DFT results

HSE gives Sn2NbTa3Se12 in P1 a theoretical lowest direct band-gap energy E_dir of 1.214 eV.
B1WC predicts that beta-GaAgO2 (+1% isotropic strain within the (100) plane) has a theoretical lowest direct band-gap energy E_dir of 1.657 eV and a median photon energy of the optical transitions of 8.380 eV. In the lab, unstrained GaAgO2 (Pna21) shows a band gap of 2.2 eV (powder).
HSE gives Na2SiS3 in Cmc2_1 (in the Ag2SiS3 lattice) a theoretical lowest direct band-gap energy E_dir of 4.327 eV.
GGA-PBEsol predicts that Ni4Ti2HfSb4 in Ama2 (in the HfTi2Pt4Sb4 lattice) has a theoretical lowest direct band-gap energy E_dir of 0.501 eV.
HSE06+D3(BJ) gives Sn5S4Se6 in P3m1 a theoretical lowest direct band-gap energy E_dir of 1.595 eV.
HSE predicts that ScAl3O6 in R-3 has a theoretical lowest direct band-gap energy E_dir of 6.254 eV.
HSE06+D3(BJ) gives C17H22O5S in P1 (at 3 gigapascals) a theoretical lowest direct band-gap energy E_dir of 4.562 eV.
HSE06+D3 gives C24H15F6O8PS8 in P-1 a theoretical lowest direct band-gap energy E_dir of 0.359 eV.
DD-PBE0+SOC gives YCuPbS3 in P21/m a theoretical lowest direct band-gap energy E_dir of 2.203 eV.
HSE gives Sn3Pb4Se2Te5 in R3m (-2.25% isotropic strain within the (0001) plane) a theoretical lowest direct band-gap energy E_dir of 0.628 eV.
PBEsol+D3(BJ) gives orthorhombic Bi2Se3 (+0.75% isotropic strain within the (001) plane) a theoretical lowest direct band-gap energy E_dir of 0.914 eV. Measurements on unstrained Bi2Se3 (tetradymite, R-3m) find a band gap of 0.27 eV (298 K).
HSE gives KO3I in P21/m a theoretical lowest direct band-gap energy E_dir of 4.168 eV. As measured, KO3I (P1) has an optical gap of 4.02 eV (single crystal, 298 K, optical absorption edge).
HSE06+D3 gives GaIn3TeSe3 in R3m (-2.4% strain along [11-20], no Poisson relaxation) a theoretical lowest direct band-gap energy E_dir of 0.853 eV, a strain-induced change in total energy of 3.985 meV per atom and a uniaxial stress σ (positive in tension) of -2.438 GPa.
GGA-PBEsol predicts that Mg7HgS6Se2 in P3m1 has a theoretical lowest direct band-gap energy E_dir of 1.359 eV.
HSE predicts that BiO2 in C2/c (-3% isotropic strain within the (100) plane) has a theoretical lowest direct band-gap energy E_dir of 2.686 eV and an average in-plane normal stress (+ tensile, − compressive) of -5.523 GPa. Measurements on unstrained BiO2 (monoclinic, C2/c) find an optical gap of 2.0 eV (powder, UV-Vis diffuse reflectance).
HSE06+D3(BJ) gives N2S3O2 in C2/c a theoretical lowest direct band-gap energy E_dir of 2.283 eV.
GGA-PBEsol gives Sn3GeO8 in Immm (-0.8% biaxial strain in the (001) plane) a theoretical lowest direct band-gap energy E_dir of 1.057 eV.
HSE predicts that Al2Ga5N7 in Imm2 (ordered Imm2 structure with 48% unlike-atom pairs) has a theoretical lowest direct band-gap energy E_dir of 3.603 eV.
GW (G₀W₀@r2SCAN) gives TeAsI in P2_1/m (under biaxial strain of +2.4% in the (100) plane, other dimensions fixed) a theoretical lowest direct band-gap energy E_dir of 1.492 eV.
GW (G₀W₀@PBE) predicts that C16H48Ge4Al2P2 in P-1 has a theoretical lowest direct band-gap energy E_dir of 6.103 eV.
r2SCAN+D3(BJ) predicts that Cu3KRb2As2 in R-3m has a theoretical lowest direct band-gap energy E_dir of 1.615 eV.
r²SCAN gives Sn2K2O5 in C2/m a theoretical lowest direct band-gap energy E_dir of 1.934 eV.
HSE gives Cs2CaZn2Te4 in C2/m a theoretical lowest direct band-gap energy E_dir of 2.228 eV.
HSE predicts that Sr4SSe3 in P4/mmm has a theoretical lowest direct band-gap energy E_dir of 3.138 eV.